Simulation summary

rhombohedral HfMo3C2N2 (space group #166) was studied in HISS (remark: doubtful: it relaxed to a cell whose proportions differ from the given one's by over 8%), where its calculated E_gap equals 0.00 eV.
tetragonal TaMo6 (space group #139) was studied in r2SCAN+SOC, where its calculated E_gap equals 0.00 eV.
monoclinic Al7P6Sb (space group #8) (at 2 GPa) was studied in HSE, where its calculated E_gap equals 1.13 eV.
Within HSE, rock-salt cadmium telluride (+0.75% biaxial strain in the (110) plane) is found to have a calculated E_gap of 0.00 eV. When unstrained CdTe (F-43m) is measured, the band gap is 1.45 eV (298 K).
Within HSE, trigonal SrFeCr2O8 (space group #164) is found to have a calculated E_gap of 0.00 eV.
W4Se5Te3 (space group P3m1) was studied in DFT-LDA (remark: doubtful: the gap is so narrow that the bands may be crossed or inverted), where its calculated E_gap equals 0.09 eV.
Ag2Co8Ni (space group C2/m) (on the lattice of Rh2Co8Ni) was studied in r²SCAN, where its calculated E_gap equals 0.00 eV.
Within HSE, orthorhombic GeSiC (space group #46) (at 3 GPa) is found to have a calculated E_gap of 0.00 eV.
Within DD-PBE0, trigonal Li2Ti7Nb6O30 (space group #143) is found to have a calculated E_gap of 4.04 eV.
Within GGA-PBEsol, rhombohedral Sc3FeSe6 (space group #148) is found to have a calculated E_gap of 0.00 eV.
delafossite PdCoO2 (space group R-3m) (-1% uniaxial strain along [0001]) was studied in PBEsol+DMFT, where its calculated E_gap equals 0.00 eV. When unstrained PdCoO2 (delafossite, R-3m) is measured, the band gap is 0 eV (metallic, no gap).
cubic Ag2HfSO6 (space group #225) (at 7.5 GPa) was studied in DFT-LDA, where its calculated E_gap equals 1.97 eV.